DFT-HSE06 gives Ba$_{2}$LaCu$_{3}$O$_{7}$ (P4mm) a computed least direct gap of 1.25 eV.
DFT-r2SCAN gives V$_{9}$O$_{21}$(PO$_{4}$) (I-4) a computed least direct gap of 1.32 eV.
DFT-HSE06 gives ScVSbO$_{6}$ (C2/c) a computed least direct gap of 2.75 eV and a computed band gap with spin-orbit coupling of 2.68 eV.
DFT-HSE06 gives CdS (R3m) a computed least direct gap of 2.21 eV and a computed band gap with spin-orbit coupling of 2.19 eV. Measurements on CdS (phase not stated) find a band gap of 2.4 eV (bulk crystal). Measurements on CdS (wurtzite, P63mc) find a band gap of 2.5 eV (bulk).
DFT-HSE06 gives Al2(SeO3)3 (P63/m) a computed least direct gap of 6.41 eV and a computed band gap with spin-orbit coupling of 6.35 eV.
DFT-HSE06 gives CdScNpO$_{6}$ (P-31c) a computed least direct gap of 2.93 eV, a computed band gap with spin-orbit coupling of 2.58 eV and a computed least direct gap with spin-orbit coupling of 2.67 eV.
DFT-HSE06 gives BaTaH$_{7}$ (P2$_{1}$) a computed least direct gap of 2.05 eV, a computed band gap with spin-orbit coupling of 2.00 eV and a computed least direct gap with spin-orbit coupling of 2.04 eV.
DFT-HSE06 gives ordered KI$_{0.5}$Cl$_{0.5}$ (R-3m) a computed least direct gap of 4.90 eV, a computed band gap with spin-orbit coupling of 4.56 eV and a computed least direct gap with spin-orbit coupling of 4.56 eV.
DFT-HSE06 gives Zn$_{2}$GaO$_{2}$N (Cmc2$_{1}$) a computed least direct gap of 2.64 eV and a computed band gap with spin-orbit coupling of 2.64 eV.
DFT-HSE06 gives Rb3SrCu2Cl9 (P-3m1) a computed least direct gap of 1.39 eV.
r2SCAN+U gives Mg$_{2}$TaWO$_{6}$ (R3) a computed least direct gap of 2.71 eV and a computed band gap with spin-orbit coupling of 2.44 eV.
DFT-HSE06 gives CaAg$_{2}$CuF$_{6}$ (P2$_{1}$/c) a computed least direct gap of 4.09 eV.
DFT-HSE06 gives PdF4 (P212121) a computed least direct gap of 2.77 eV and a computed band gap with spin-orbit coupling of 2.76 eV.
DFT-HSE06 gives BiF3 (Pnma) a computed least direct gap of 6.28 eV, a computed band gap with spin-orbit coupling of 5.03 eV and a computed least direct gap with spin-orbit coupling of 5.14 eV.
DFT-HSE06 predicts that Ca$_{2}$SiSe$_{4}$ (Ama2) has a computed least direct gap of 3.23 eV and a computed band gap with spin-orbit coupling of 3.20 eV.
DFT-HSE06 gives TlOsHCl$_{6}$ (Cm) a computed least direct gap of 1.64 eV.
DFT-HSE06 gives CaTi$_{4}$O$_{9}$ (P4/n) a computed least direct gap of 4.37 eV and a computed band gap with spin-orbit coupling of 4.35 eV.
DFT-HSE06 predicts that LiTiO(PO4) (P-1) has a computed least direct gap of 4.99 eV and a computed band gap with spin-orbit coupling of 4.99 eV.
DFT-HSE06 predicts that Sr$_{2}$CoTiO$_{6}$ (Fm-3m) has a computed least direct gap of 1.92 eV.
DFT-HSE06 gives CsK(ClO4)2 (R-3m) a computed least direct gap of 7.89 eV and a computed band gap with spin-orbit coupling of 7.87 eV.
DFT-HSE06 predicts that Ca(BC4N4)2·3H2O (P-1) has a computed least direct gap of 7.30 eV and a computed band gap with spin-orbit coupling of 7.30 eV.
DFT-r2SCAN predicts that Pb$_{2}$As$_{2}$O$_{7}$ (C2/m) has a computed least direct gap of 2.85 eV and a computed band gap with spin-orbit coupling of 2.59 eV.
DFT-HSE06 gives Li2VWO6 (P1) a computed least direct gap of 2.83 eV and a computed band gap with spin-orbit coupling of 2.68 eV.
DFT-HSE06 predicts that MnPuO$_{4}$ (Cmmm) has a computed least direct gap of 0.88 eV.
DFT-HSE06 predicts that ZrF4 (P42/m) has a computed least direct gap of 7.41 eV and a computed band gap with spin-orbit coupling of 7.40 eV.
DFT-HSE06 predicts that As2K3S8Sm (C2/c, No. 15) (remark: 4f levels left out) has a computed least direct gap of 2.90 eV. Experiment gives it a band gap of 2.2 eV (UV/vis/NIR spectroscopy).
DFT-HSE06 gives Rb$_{3}$Tl$_{2}$InCl$_{6}$ (C2/m) a computed least direct gap of 3.88 eV, a computed band gap with spin-orbit coupling of 3.65 eV and a computed least direct gap with spin-orbit coupling of 3.76 eV.
DFT-HSE06 predicts that Co$_{3}$(C$_{2}$O$_{4}$)(SeO$_{3}$)$_{2}$ (C2/m) has a computed least direct gap of 3.70 eV.
DFT-HSE06 predicts that SrBiF$_{6}$ (R-3m) has a computed least direct gap of 3.05 eV.
DFT-HSE06 predicts that MgFe(SeO$_{4}$)$_{2}$ (I-4m2) has a computed least direct gap of 2.61 eV.
DFT-HSE06 gives Rb2AmCl6 (I4/m) a computed least direct gap of 1.84 eV.
DFT-HSE06 gives La(H2PO2)3·H2O (P-1) a computed least direct gap of 6.91 eV and a computed band gap with spin-orbit coupling of 6.87 eV.